DFT results

At the r2SCAN level, La₄SnBiON (space group Pmn2₁) shows a K0 of 37 GPa.

At the PBEsol level, Rh₄Ga₃Sn (space group P4/mmm) shows a formation enthalpy of -0.61 eV per atom.

According to r2SCAN, CsLaCo₂Ni₂As₄ (space group P-4m2) has a net magnetization of 0.00 μB/atom.

At the r2SCAN level, the (001) surface of Hf5Au4 (space group I4/mmm) shows a WF of 4.69 eV.

According to r²SCAN+U, a neutral Ni vacancy in sigma-Ni₂P₂O₇ (space group P2₁/c) has a M_tot(with vacancy) − M_tot(pristine) of 1.97 μB.

According to HSE06, BaHfN2 (space group P4/nmm) has a calculated Eg^dir of 2.27 eV and a calculated E_gap with SO coupling of 2.16 eV. Experiment gives it a smallest direct gap of 2.18 eV (298 K, diffuse reflectance) and a band gap of 2.17 eV (polycrystal, optical absorption edge).

At the r2SCAN level, Cs₂CuPdI₅ (space group P4/mmm) shows a volume per atom of 39.7 A^3/atom.

At the r²SCAN+rVV10 level, GaAlS2 (space group R3m) shows a volume per atom of 21.6 A^3/atom.